Simulation summary

| compound | space group | lab value | theory | mean atomic volume [A^3/atom] |
|---|---|---|---|---|
| WAu5 | R32 | - | SevenNet-0 (machine-learned potential) | 17.7 |
| Au2AgIn2Sn | P-4m2 | - | PET-OMAD-S (machine-learned potential) | 22.6 |
| CsCl-type strontium oxide | - | SrO (Fm-3m): volume = 17.18 Å³/atom (diffraction) | PET-OMAD-S (machine-learned potential) | 14.6 |
| VNb2 | Cmmm | - | MS1 | 16.4 |